Calculated properties

* Bi2Te3-type In2Te3, P = 2 GPa: HSE06+D3(BJ) volume 27.8 Å³ per atom; vs lab value: In2Te3 (F-43m) at ambient pressure: volume = 35.18 Å³/atom (diffraction)